First-principles data

crystal  symmetry  system  functional  remark  result  measured
MoZrS₄  Pmmn  isolated sheet, 1 ML  PBE+D3(BJ)  -  mean distance to the nearest neighbour 2.450 Å; height between the outermost atoms 3.206 Å; lattice constant a 3.315 Å; lattice constant b 5.863 Å  -
In3AsSb2  P-3m1  (11-20) surface, 8.2 Å film  PBEsol+D3(BJ)  -  calculated band gap 0.00 eV  -
Zr3CN2  I4/mmm  -  PET-MAD-S 1.6 (machine-learned potential)  -  elastic constant C44 125.2 GPa; Poisson's ratio (Hill average) 0.215; longitudinal speed of sound in a polycrystal 7.697 km/s; transverse speed of sound in a polycrystal 4.639 km/s; elastic Debye temperature 658.6 K  -
MnGaGe  P4/nmm  (100) surface, 3.9 Å film  PBEsol  -  density of states within about 0.2 eV of the Fermi level 0.644 states/eV per atom; spin polarisation near the Fermi level -33.72 %; largest spin moment on one atom 3.275 μB  -
hafnium oxide (HfO₂)  Pca2₁  (100) surface, film thickness 7.8 Å  PBE  doubtful: it includes the strain energy of another functional's geometry  surface energy 1.33 J/m²  -
Al₃AgNi  P3m1  -  PBE  -  density 5.199 g/cm³; mean distance to the nearest neighbour 2.488 Å; mean distance from Ag to its 11 nearest neighbours 2.730 Å; mean distance from Ni to its 11 nearest neighbours 2.648 Å  -
ordered TiTa₀.₅Nb₀.₅C₂  R3m  neutral Ta antisite on the Nb site, simulation box of 32 atoms  r2SCAN  -  density of states within about 0.4 eV of the Fermi level 0.278 states/eV per atom  -
Al₃GaB₂As₅P  Cm  -  r2SCAN+rVV10  -  mean electron mass 0.29 electron masses  -
ZnLi  -  (001)-oriented film, roughly 7 Å in thickness, outermost Li sites occupied by Cd  PBE  -  work function 3.92 eV  -
Cu₅Mn  P2/m  (001) surface, film thickness 6.3 Å  PBEsol  -  net moment 0.66 μB per atom  -
aluminum fluoride (AlF₃)  Pm3̄m  Ti replacing Al, 1 of 8 replaced  PBE  doubtful  change in volume per atom -0.026 %  -
Ga₂Ge₂O₇  C2/c  (001) surface, film thickness 4.6 Å  PBE  -  ionization potential 6.85 eV  -
zinc-blende aluminum phosphide  F4̄3m  neutral Al vacancy, P-rich limit, 54-atom supercell  PBE  doubtful  defect formation energy 3.68 eV  -
RhNiAs  P4/nmm  neutral H interstitial, 24-atom cell, from the pure elements  r2SCAN  doubtful: it includes the strain energy of another functional's geometry  defect formation energy 1.43 eV  -
fluorite-type platinum dialuminide  Fm3̄m  (110) surface, film thickness 8.4 Å  PBE  -  mean distance to the nearest neighbour 2.520 Å; distance between the film's outermost nuclei 6.126 Å; shortest distance between two atoms 2.518 Å  -
MnMgO₂  C2/m  Cr replacing Mn, 1 of 8 replaced  LDA+U  -  net spin moment of the cell 1 μB; largest spin moment on one atom 4.595 μB  -
Zr2PtCu  P4/mmm  (110) surface, 9.4 Å film  PBEsol  -  calculated band gap 0.00 eV  -
SiO2  -  (100) film, about 10 Å thick, with S for the outermost O  PBE  -  calculated band gap 0.74 eV  -
VCa₂N₃  C2/c  (001) surface, film thickness 11.5 Å  PBEsol  -  electron affinity 2.93 eV  -
CsICl2  R-3m  Te substituting for I, 1 in 8  MS2  doubtful: it includes the strain energy of another functional's geometry  substitution energy 1.16 eV  -
SiGe  R-3m  (0001) surface, 19.4 Å film, hydrogen-capped  PBE  -  calculated smallest direct gap 0.899 eV  -
ordered Sn₀.₅Ge₀.₅  F4̄3m  -  PET-MAD-S 1.6 (machine-learned potential)  -  volume 29.1 Å³ per atom  -
wurtzite GaAs  P63mc  (11-20) surface, 6.0 Å film  PBEsol  -  electron affinity 4.53 eV  GaAs (cubic, F-43m): electron affinity = 4.07 eV
ordered GeS₀.₅Se₀.₅  P2₁/m  isolated sheet, 4 ML  HSE06@PBE  -  ionization potential 5.02 eV  GeS0.5Se0.5 (alloy, Pnma): ionisation energy = 5.6 eV (XPS)